tantalum arsenide (space group I4$_1$md), -3% biaxial strain in the (110) plane / r2SCAN meta-GGA / total energy per atom referenced to zero strain 45.62 meV/atom / mean biaxial stress (tension positive) -14.87 GPa
ordered CdSe$_{0.5}$Te$_{0.5}$ (space group R$\bar{3}$m), +4.5% shear strain between [1-100] and [0001] / r2SCAN meta-GGA / mean NN distance 2.852 angstrom / minimum distance from Se to its nearest neighbors 2.819 angstrom / longest Se–neighbour distance in the first coordination sphere 2.914 angstrom
Pt3Al (space group Pm-3m), -1.5% uniaxial strain along [110] / revPBE / calculated VBM–CBM gap 0.0 eV
NiTaSi (space group F$\bar{4}$3m) / revPBE (remark: without LO-TO splitting) / highest Γ-point phonon frequency 294 1/cm
AlGa$_5$N$_6$ (space group P31m), -1% uniaxial strain along [11-20] / DFT (PBE) / CBM effective mass 0.19 m₀
CoWSi (space group Amm2), +0.8% uniaxial strain along [010] / DFT (PBE) / a-axis length 7.544 angstrom / b-axis lattice constant 4.883 angstrom / unit cell dimension c 8.087 angstrom / density 12.08 g/cm3 / mean NN distance 2.422 angstrom / minimum distance from Co to its nearest neighbors 2.258 angstrom
HfSeTe (space group C2/m), Cm order with 58% unlike pairs / r2SCAN meta-GGA (remark: doubtful: it includes the strain energy of another functional's geometry) / relative energy vs. P3m1 ordering -5.875 meV/atom
Ru3Cu3Al2 (space group R-3m) / MACE-MPA-0 (machine-learned potential) / volume per atom 14 Å3/atom
AlFeCo$_2$ (space group P4/mmm) / r2SCAN meta-GGA (remark: doubtful) / near-Fermi-level density of states (DOS, window half-width ≈ 0.2 eV) 0.254 states/eV per atom / spin polarisation in the vicinity of the Fermi level 34.41 %
AlGa$_2$InO$_6$ (space group Cm), +0.5% biaxial strain in the (001) plane / DFT (PBEsol) / longest In–neighbour distance in the first coordination sphere 2.215 angstrom / out-of-plane strain normal to (001) -0.322 %
Ga$_4$ZnCdO$_8$ (space group F$\bar{4}$3m) / PBE0 / calculated E$_g$^dir 4.459 eV
VPbLiF$_6$ (space group P$\bar{3}$1c) / PBE+U / magnetic moment per atom 0.2 μ_B/atom
NiCo$_2$Ta (space group Pmm2) / PET-OMat-S (machine-learned potential) / Hill shear modulus 76.47 GPa / aggregate Young's modulus Y (VRH) 202.0 GPa / Voigt-Reuss-Hill Poisson ratio ν$_{VRH}$ 0.321 / polycrystalline P-wave velocity 4.939 km/s / v$_t$ (polycrystal) 2.537 km/s / Debye temperature Θ$_D$ from the average sound velocity 364.6 K
PtCu3Al8 (space group C222), -2% biaxial strain in the (100) plane / DFT (PBEsol) / near-Fermi-level density of states (DOS, window half-width ≈ 0.4 eV) 0.389 states/eV per atom / mean biaxial stress (tension positive) -4.544 GPa
Pt$_3$Fe (space group P4/mmm), at 3 GPa / RPBE / magnetic moment per atom 0.0 μ_B/atom; vs expt.: Pt3Fe (disordered, Fm-3m) at ambient pressure: saturation moment per atom 1 μB (disordered by plastic deformation, 24.9 at.% Fe)
vanadium dioxide (space group I4$_1$/amd) / DFT (PBEsol) / magnetic moment per atom 0.3 μ_B/atom
LaSb$_5$O$_{12}$ (space group R$\bar{3}$m), -2.4% biaxial strain in the (0001) plane / DFT (PBEsol) / total energy per atom referenced to zero strain 12.96 meV/atom / mean biaxial stress (tension positive) -6.190 GPa
α-Ta5Si3 (space group I4/mcm), -1.6% biaxial strain in the (001) plane / r2SCAN meta-GGA / near-Fermi-level density of states (DOS, window half-width ≈ 0.4 eV) 0.352 states/eV per atom / total energy per atom referenced to zero strain 11.82 meV/atom / mean biaxial stress (tension positive) -7.545 GPa
rhombohedral chromium(III) chloride (space group R$\bar{3}$) / r2SCAN+rVV10 / a-axis length 5.960 angstrom / unit cell dimension c 17.24 angstrom / density 2.976 g/cm3 / mean NN distance 2.345 angstrom / minimum distance from Cl to its nearest neighbors 2.345 angstrom / longest Cl–neighbour distance in the first coordination sphere 2.347 angstrom; vs expt.: a = 5.942, c = 17.333 Å (rhombohedral layered, 225 K, hexagonal setting, single crystal diffraction); CrCl3 (hexagonal): density 2.87 g/cm³ (298 K)
α-titanium, -2.4% biaxial strain in the (0001) plane, other dimensions held / GFN1-xTB (tight binding) / total energy per atom referenced to zero strain 22.75 meV/atom / mean biaxial stress (tension positive) -9.848 GPa
PtZrS$_4$ (space group C2/m), +1.6% uniaxial strain along [001] / rVV10 / a-axis length 12.86 angstrom / b-axis lattice constant 3.648 angstrom / unit cell dimension c 6.125 angstrom / density 5.323 g/cm3 / mean NN distance 2.488 angstrom / minimum distance from Zr to its nearest neighbors 2.577 angstrom
In$_2$ScYN$_4$ (space group Fmmm), +3% uniaxial strain along [010] / DFT (PBE) / CBM effective mass 0.18 m₀
ordered InP$_{0.8}$Sb$_{0.2}$ (space group R3m), +2% biaxial strain in the (11-20) plane, other dimensions held / GFN1-xTB (tight binding) / total energy per atom referenced to zero strain 9.336 meV/atom / mean biaxial stress (tension positive) 2.594 GPa
Al$_2$Ga$_4$SbPAs$_4$ (space group C2), +1% biaxial strain in the (001) plane / HSE06@PBE / calculated VBM–CBM gap 1.2 eV